Calculated properties

r2SCAN run on triclinic As8O11 in P1 finished: calculated Kane energy parameter of the lowest vertical band-to-band transition = 0.90 eV
r2SCAN+rVV10 run on monoclinic GeLaNaSe4 in P2_1 finished: cell volume per atom = 27.1 A^3/atom
r2SCAN run on tetragonal intermetallic LiScMg2Sn2 in P-4m2 finished: enthalpy of formation = -0.38 eV atom⁻¹
r2SCAN run on cubic thallium niobium oxide TlNbO3 in Pm-3m finished: crystal density = 8.62 g cm⁻³, formation energy with respect to competing phases = 92 meV/atom, cohesive energy of the solid = 5.64 eV atom⁻¹
HSE06 run on tetragonal potassium barium tin telluride K2BaSnTe4 in I-42m finished: calculated lowest direct bandgap = 1.57 eV
r2SCAN run on trigonal intermetallic La2Yb in P-3m1 finished: magnetization M = 0.02 μB/atom
r2SCAN+rVV10 run on tetragonal GeSiW in I4mm finished: calculated energy band gap = 0.00 eV
r2SCAN run on LiCuZn2 in P4/mmm finished: cell volume per atom = 13.1 A^3/atom
r2SCAN run on orthorhombic yttrium nickel germanide YNiGe2 in Immm finished: cell volume per atom = 17.5 A^3/atom
HSE06 run on pyrite-type OsS2 in Pa-3 finished: calculated energy band gap = 0.77 eV; vs experiment: optical gap = 2.0 eV (298 K)
r2SCAN+rVV10 run on rhombohedral thallium strontium selenide Tl2SrSe2 in R-3m finished: enthalpy of formation = -1.20 eV atom⁻¹
r2SCAN run on rhombohedral terbium scandium sulfide TbSc4S5 in R-3m finished: enthalpy of formation = -2.14 eV atom⁻¹
PBEsol with the coupling to phonons run on ThAu2Si2 in I4/mmm finished: Sommerfeld coefficient = 5.38 mJ/(mol K²)
r2SCAN run on monoclinic zirconium fluoride ZrF4 in P2_1/c (remark: without LO-TO splitting) finished: highest phonon wavenumber at q = 0 (without LO–TO splitting) = 650 1/cm
PBEsol run on hexagonal copper sulfide CuS in P-6m2, wavelength: 633, thickness: 200 finished: polarization-dependent reflectance difference (633 nm) = 23 points
r2SCAN, harmonic run on tetragonal titanium molybdenum hydride TiMoH3 in P4/nmm, element: H finished: frequency of the lowest-lying optic mode at the Brillouin-zone centre (r²SCAN, imaginary taken as negative) = 129 1/cm, r2SCAN wavenumber of the highest optical mode at Γ excluding the non-analytical term = 1354 1/cm, softest cell-doubling zone-boundary phonon in r2SCAN (imaginary frequencies given as negative) = 50 1/cm, phonon ω_min (r2SCAN, negative if imaginary, else 0) = 0 1/cm, highest lattice vibrational frequency from the r2SCAN meta-GGA = 1397 1/cm, mode-averaged phonon frequency ω_avg from the r2SCAN meta-GGA = 832 1/cm
r2SCAN+rVV10 run on rhombohedral SnTe finished: magnetization M = 0.00 μB/atom
r2SCAN+rVV10 run on K2AuSb in Cmcm finished: crystal density = 5.02 g cm⁻³, formation energy with respect to competing phases = -37 meV/atom, cohesive energy of the solid = 2.70 eV atom⁻¹
r2SCAN+rVV10 run on Cs2GeI3Cl in Imm2 finished: cell volume per atom = 43.3 A^3/atom
HSE06 run on trigonal IrKSSe in P3m1 finished: calculated energy band gap = 2.19 eV
r2SCAN run on trigonal BiO6SbTi in P-31c finished: enthalpy of formation = -2.09 eV atom⁻¹
r2SCAN, at 300 K with vibrations run on cubic BeF8Na12Te3 in I-43m finished: mean atomic volume at T = 300 K (r²SCAN, lattice vibrations included) = 17.90 A^3/atom
r2SCAN run on cubic intermetallic LiTiIr2 in Fm-3m, element: Ir finished: average screening contribution to the Ir 4f7/2 shift = 0.25 eV
r2SCAN+D4 run on trigonal BiBr3GeS in P3m1 finished: calculated energy band gap = 2.01 eV
r2SCAN run on Tl4OBr2 in P21/m finished: crystal density = 7.98 g cm⁻³, formation energy with respect to competing phases = 26 meV/atom, cohesive energy of the solid = 2.80 eV atom⁻¹
r2SCAN run on orthorhombic sodium yttrium titanium oxide NaYTiO4 in Pnma finished: enthalpy of formation = -3.23 eV atom⁻¹
r2SCAN run on cubic lithium cadmium antimonide LiCdSb in F-43m finished: crystal density = 5.36 g cm⁻³, cohesive energy of the solid = 2.21 eV atom⁻¹
r2SCAN+rVV10 run on monoclinic H2O2Sn in C2/c finished: enthalpy of formation = -1.17 eV atom⁻¹; vs experiment: H2O2Sn (phase not stated): formation enthalpy = -561.1 kJ/mol (298 K)
r2SCAN run on tetragonal lanthanum magnesium oxide La2MgO4 in P4_2/ncm finished: static dielectric constant κ = 27.7
r2SCAN run on orthorhombic GeNa2O3 in Cmc2_1 finished: cell volume per atom = 13.7 A^3/atom; vs experiment: volume = 13.78 Å³/atom (diffraction)
rVV10 run on tetradymite-type Bi2SeTe2 in R-3m finished: enthalpy of formation = -0.29 eV atom⁻¹; vs experiment: formation enthalpy = -112 kJ/mol
r2SCAN+rVV10 run on trigonal ClGaSb in P-3m1 finished: magnetization M = 0.00 μB/atom